First-principles data

## (301)-oriented In2Au4Na surface (I4/mcm)
r²SCAN results
surface energy: 0.68 J/m²

## yavapaiite-type BaGe(PO4)2 (C2/m)
r²SCAN0 results
electronic permittivity: 2.65
lowest optical vibration at Γ: 80 cm⁻¹
highest vibration at Γ, with the longitudinal shift: 1271 cm⁻¹

## Mo3Nb (Immm)
r²SCAN results
energy of formation: -0.09 eV per atom

## Zn2CdS3 (Cc)
Boltzmann equation in r²SCAN results
share of the lattice thermal conductivity that is tunnelling between modes at 300 K by the Boltzmann equation in r2SCAN: 1.25 %
ratio of the best direction's lattice thermal conductivity to the worst's at 300 K by the Boltzmann equation in r2SCAN: 1.14
lattice thermal conductivity in its worst direction at 300 K by the Boltzmann equation in r2SCAN: 9.83 W/(m K)
mean width of the phonons, as a share of their frequency, in r2SCAN at 300 K: 1.4 %
mean lattice thermal conductivity at 300 K by the Boltzmann equation in r2SCAN: 10.47 W/(m K)

## CrSI (Pmmn)
r²SCAN+rVV10 results
energy of formation: -0.86 eV per atom

## sulvanite-type NbCu3S4
HSE results
volume: 21.6 Å³ per atom
observed: volume = 20.80 Å³/atom (294 K, diffraction)

## L12 NbRu3 (Pm-3m)
r²SCAN results
net moment: 0.00 μB per atom

## VSbO5 (Cc)
r²SCAN results
remark: without LO-TO splitting
top optical phonon: 1070 cm⁻¹